DFT results

LDA run on rhombohedral GeSe [R3m], sheet, 1 layer (remark: doubtful) finished: E_vac − E_CBM = 3.95 eV; vs experiment: GeSe (Pnma): electron affinity = 4.27 eV (ionisation energy less the band gap)
GGA-PBE run on TaV3O8 [C2/m] finished: density of electronic states g(E) within roughly 0.4 eV on either side of the Fermi level = 0.525 states/eV per atom, spin polarization near the Fermi level = 97.39 %, largest on-site spin moment = 1.360 Bohr magnetons
PBE+D3(BJ) run on LaOI [P4/nmm, no. 129], neutral V_La, calculated in a cell of 24 atoms finished: total magnetization of the cell = 1.043 Bohr magnetons, largest on-site spin moment = 0.099 Bohr magnetons
GGA-PBE run on SnAlLi₅Ag [R3m, no. 160] finished: density of electronic states g(E) within roughly 0.4 eV on either side of the Fermi level = 0.328 states/eV per atom
r²SCAN run on CoF₂ [P4₂/mnm, no. 136], In_Co, 1-in-8 doping, with -1.6% equibiaxial strain parallel to (001) (remark: doubtful: it includes the strain energy of another functional's geometry) finished: substitution energy = 0.57 eV
LDA run on rock-salt ScN, neutral V_Sc, calculated in a cell of 32 atoms finished: computed largest energy gap near the Fermi level = 0.274 eV, computed energy separation between the highest filled and lowest empty states = 0.000 eV; vs experiment: undoped ScN (Fm-3m): band gap = 0.9 eV
GGA-PBEsol run on SrAl4 [I4/mmm], Cs substituting for Sr, 1 in 5 finished: a-axis lattice constant = 4.431 Å, c lattice constant = 11.33 Å, mean distance between the dopant and its 16 nearest neighbours = 3.512 Å, relative change in mean atomic volume = 2.121 %
GGA-PBEsol run on SrPtIn2 [Cmcm] finished: volume = 23.9 Å3/atom
GGA-PBE run on NbAs2 [C2/m] finished: shortest interatomic contact = 2.482 Å
PBE+D3 run on CuK₂As [Cmcm, no. 63], (010) face, 15.2-Å-thick slab finished: electron work function = 1.71 eV
GGA-PBE run on MnCdTe₂ [Pmn2₁, no. 31], (100) face, 4.6-Å-thick slab (remark: not the ground state) finished: average distance from each atom to its closest neighbor = 2.701 Å, slab thickness between the outermost nuclei = 2.838 Å, shortest interatomic contact = 2.673 Å
LDA run on CdPbTe₂ [R-3m, no. 166], (11-20) face, 8.7-Å-thick slab finished: average distance from each atom to its closest neighbor = 2.836 Å, slab thickness between the outermost nuclei = 7.247 Å, shortest interatomic contact = 2.767 Å
GGA-PBEsol run on Cr₄Mo₄CN₇ [P3m1, no. 156], Cu_Cr (site 3 of 4), dopant: Cu, 25% (remark: doubtful) finished: density of electronic states g(E) within roughly 0.4 eV on either side of the Fermi level = 0.545 states/eV per atom
GGA-PBE run on θ-TaN, neutral Oᵢ, calculated in a cell of 36 atoms finished: largest displacement of a host atom = 0.159 Å
PET-OMat-S (machine-learned potential) run on PbSn₃Se₄ [Pm-3m, no. 221] finished: volume = 28.4 Å3/atom
PBE+D4 run on FeB-type LaSi [Pnma] finished: density of electronic states g(E) within roughly 0.2 eV on either side of the Fermi level = 0.825 states/eV per atom
r²SCAN run on Li₂O [R-3m, no. 166], N_O, biaxial ε_∥ = +2% on (111), 25% N finished: a-axis lattice constant = 3.291 Å, c lattice constant = 8.081 Å, mean distance between the dopant and its 8 nearest neighbours = 2.044 Å, relative change in mean atomic volume = 3.218 %
PBE0@PBE run on β-cristobalite SiO₂ [I-42d, no. 122] finished: computed minimum direct energy gap = 8.306 eV; vs experiment: SiO2 (P42/mnm): optical gap = 8.75 eV (single crystal, 290 K, optical absorption threshold)
HSE run on VNbTi₂O₈ [P1, no. 1], Zr_Ti (site 2 of 2), substitution level 1/6 finished: computed largest energy gap near the Fermi level = 2.015 eV, computed energy separation between the highest filled and lowest empty states = 1.154 eV, largest on-site spin moment = 1.369 Bohr magnetons
GGA-PBE run on InGaAl2N4 [P-42m], neutral Al-on-In antisite, 32-atom cell, from the pure elements finished: energy of formation = -3.22 eV
r²SCAN run on MoWN₂ [P-3m1, no. 164], (10-10) face, 7.3-Å-thick slab finished: density of electronic states g(E) within roughly 0.2 eV on either side of the Fermi level = 0.357 states/eV per atom
PBE+D3(BJ) run on ZrHf₂S₆ [R-3, no. 148], two-dimensional (2D) nanosheet, number of layers: 1 finished: cleavage energy = 0.39 J/m²
LDA run on 3R-MoS2 [R3m], sheet, 1 layer finished: E_vac − E_CBM = 4.56 eV; vs experiment: MoS2 (P63/mmc): electron affinity = 4 eV
LDA run on AlScO₃ [C2/m, no. 12], (001) face, 19.2-Å-thick slab finished: ionization energy = 6.46 eV
GGA-PBEsol run on SnMgAs₂ [R3m, no. 160] finished: a-axis lattice constant = 4.287 Å, c lattice constant = 20.76 Å
PET-OMat-S (machine-learned potential) run on Ru₂YSi₂ [I4/mmm, no. 139], Hf_Y, substitution level 1/5 finished: substitution energy = 1.05 eV
GGA-PBEsol run on TiBi₂MgO₆ [R-3, no. 148] finished: volume = 12.2 Å3/atom
r2SCAN+D4 run on Ga₃AlN₂P₂ [P3m1, no. 156], neutral V_P (next to 3 Al and 1 Ga), 32-atom supercell at +2.4% equibiaxial strain parallel to (0001), pure elements as reservoirs finished: energy of formation = 3.15 eV
GGA-PBE run on Bi3Se4, Cl substituting for Se (3-fold site) in a sheet, 1 in 16 finished: density of electronic states g(E) within roughly 0.4 eV on either side of the Fermi level = 0.371 states/eV per atom
GGA-PBE run on GaScN₂ [P3m1, no. 156] finished: bulk modulus = 146 GPa
RPBE+D3 run on AlInSb₂ [R3m, no. 160], Hg_In, substitution level 1/7 finished: computed largest energy gap near the Fermi level = 0.467 eV, computed energy separation between the highest filled and lowest empty states = 0.000 eV
LAK run on HfGeZrTiO₈ [Pm, no. 6], N_O (next to 1 Hf and 2 Ti), dopant: N, 12.5% finished: computed energy separation between the highest filled and lowest empty states = 1.433 eV